DFT results

* A15 Cr3Ga: r2SCAN0 spin moment of Cr 3.59 μB
* monoclinic K2FeGe3Se8 (P2_1): MS2 volume 29.4 Å³ per atom [experiment: volume 28.22 Å³/atom (153 K, diffraction)]
* orthorhombic BiCu3S3 (P2_12_12_1): r2SCAN, corrected for spin-orbit coupling energy of formation -0.26 eV per atom [experiment: formation enthalpy -210 kJ/mol, or -0.311 eV per atom (at 298 K, by electromotive force measurements)]
* cubic Laves phase CaAl2: revPBE elastic constant C33 106 GPa, elastic constant C44 38.3 GPa, elastic constant C66 38.3 GPa